Task: estimate the GGA-PBEsol result for a sheet of P2Se3 (-1% uniaxial strain in its plane, at right angles to a shortest lattice vector).
Answer: length of lattice vector a 4.286 Å, b-axis lattice constant 11.32 Å, avg. NN distance rNN 2.285 Å, thickness excluding van der Waals radii 2.765 Å, minimum distance from P to its nearest neighbors 2.278 Å and distance from phosphorus to the furthest atom in its first coordination sphere 2.313 Å

Q: What does GGA-PBEsol give for InGa₅N₆ (indium gallium nitride) (space group Cm) (under biaxial strain of -1% in the (001) plane)?
A: The length of lattice vector a is 11.84 Å, the b-axis lattice constant is 3.200 Å, the cell parameter along the c axis is 7.777 Å, the calculated density is 6.394 g/cm^3, the avg. NN distance rNN is 1.950 Å and the minimum distance from N to its nearest neighbors is 1.910 Å.

Q: What does GGA-PBEsol give for LiCuO₂ (lithium copper oxide) (space group C2/m) (at a pressure of 10 GPa)?
A: The length of lattice vector a is 5.412 Å, the b-axis lattice constant is 2.680 Å, the cell parameter along the c axis is 5.399 Å, the calculated density is 5.075 g/cm^3, the avg. NN distance rNN is 1.869 Å and the minimum distance from Li to its nearest neighbors is 2.008 Å.

Q: What does GGA-PBE give for In8As5Sb3 (space group Pm) (-1.5% biaxial strain in the (100) plane)?
A: The length of lattice vector a is 9.110 Å, the b-axis lattice constant is 4.430 Å, the cell parameter along the c axis is 12.50 Å, the calculated density is 5.457 g/cm^3, the avg. NN distance rNN is 2.700 Å and the minimum distance from In to its nearest neighbors is 2.654 Å.

Q: What does r²SCAN give for a 2D sheet of ZrTiSnSe₆ (zirconium titanium tin selenide)?
A: The length of lattice vector a is 3.746 Å, the b-axis lattice constant is 19.63 Å, the avg. NN distance rNN is 2.608 Å, the thickness excluding van der Waals radii is 3.286 Å, the minimum distance from Se to its nearest neighbors is 2.495 Å and the distance from selenium to the furthest atom in its first coordination sphere is 2.820 Å.

Q: What does GGA-PBEsol give for Ba₃ZrSn₂O₉ (barium zirconium tin oxide) (space group P4/mmm) (+1% strain applied along the [001] axis)?
A: The length of lattice vector a is 4.153 Å, the cell parameter along the c axis is 12.54 Å, the calculated density is 6.794 g/cm^3, the avg. NN distance rNN is 2.247 Å, the minimum distance from Sn to its nearest neighbors is 2.075 Å and the distance from tin to the furthest atom in its first coordination sphere is 2.081 Å.

Q: What does GGA-PBE give for GaSr₂SbO₆ (space group I4/m)?
A: The length of lattice vector a is 5.595 Å, the cell parameter along the c axis is 8.116 Å, the calculated density is 6.049 g/cm^3 and the avg. NN distance rNN is 2.127 Å.
Experimentally, GaSr2SbO6 (I4/m) has a = 5.54, c = 7.9 Å (B-site ordered tetragonal double perovskite, 300 K, laboratory powder XRD) and a density of 6.22 g/cm³ (tetragonal).

Task: estimate the GGA-PBEsol result for MnSiN2 (space group Pna21).
Answer: length of lattice vector a 5.162 Å, b-axis lattice constant 6.333 Å, cell parameter along the c axis 5.080 Å, calculated density 4.441 g/cm^3 and avg. NN distance rNN 1.818 Å
Measurements on MnSiN2 (Pna21) find a = 5.271, b = 6.521, c = 5.071 Å (diffraction, on the paper's own axes) and a density of 4.22 g/cm³ (β-NaFeO2 type, directly measured, not X-ray).

Task: estimate the PBE+U result for Na₅CoF₈ (sodium cobalt fluoride) (space group R-3m).
Answer: length of lattice vector a 6.571 Å and cell parameter along the c axis 16.57 Å

Task: estimate the GGA-PBE result for ordered In₁.₅Ga₀.₅O₃ (space group R3) (+1.2% strain applied along the [0001] axis).
Answer: length of lattice vector a 5.426 Å, cell parameter along the c axis 14.58 Å, calculated density 6.837 g/cm^3, avg. NN distance rNN 2.077 Å, minimum distance from O to its nearest neighbors 1.996 Å and distance from oxygen to the furthest atom in its first coordination sphere 2.312 Å

Task: estimate the GGA-PBEsol result for t-HfO₂ (under biaxial strain of +1% in the (001) plane).
Answer: length of lattice vector a 3.588 Å, cell parameter along the c axis 5.111 Å, calculated density 10.63 g/cm^3, avg. NN distance rNN 2.067 Å, minimum distance from Hf to its nearest neighbors 2.067 Å and distance from hafnium to the furthest atom in its first coordination sphere 2.067 Å
Experiment gives unstrained HfO2 (phase not stated) a density of 10.2 g/cm³.

Task: estimate the GGA-PBE result for Zr₂VRu₃Si₃ (zirconium vanadium ruthenium silicide) (space group Amm2) (under biaxial strain of +2.4% in the (001) plane).
Answer: length of lattice vector a 3.760 Å, b-axis lattice constant 11.47 Å, cell parameter along the c axis 6.552 Å, calculated density 7.298 g/cm^3, avg. NN distance rNN 2.544 Å and minimum distance from Ru to its nearest neighbors 2.442 Å

Q: What does GGA-PBEsol give for the Pt-Cu-Al compound PtCu₃Al₈ (space group C222) (under biaxial strain of +1.5% in the (001) plane)?
A: The length of lattice vector a is 4.981 Å, the b-axis lattice constant is 8.610 Å, the cell parameter along the c axis is 8.462 Å, the calculated density is 5.505 g/cm^3, the avg. NN distance rNN is 2.550 Å and the minimum distance from Pt to its nearest neighbors is 2.491 Å.

Q: What does GGA-PBEsol give for the Mn-Cu-Zn compound Mn₃CuZn₄ (space group Cmmm)?
A: The length of lattice vector a is 6.917 Å, the b-axis lattice constant is 7.702 Å, the cell parameter along the c axis is 3.799 Å, the calculated density is 8.037 g/cm^3, the avg. NN distance rNN is 2.563 Å and the minimum distance from Cu to its nearest neighbors is 2.546 Å.

Task: estimate the r²SCAN result for CsLuTi₂O₆ (cesium lutetium titanium oxide) (space group Amm2) (at a pressure of 1.5 GPa).
Answer: length of lattice vector a 7.668 Å, b-axis lattice constant 5.659 Å, cell parameter along the c axis 5.779 Å, calculated density 6.617 g/cm^3 and avg. NN distance rNN 2.006 Å

Task: estimate the GGA-PBE result for HfSnS₄ (hafnium tin sulfide) (space group Cmmm) (at a pressure of 1 GPa).
Answer: length of lattice vector a 8.518 Å, b-axis lattice constant 8.657 Å, cell parameter along the c axis 3.753 Å, calculated density 5.105 g/cm^3 and avg. NN distance rNN 2.516 Å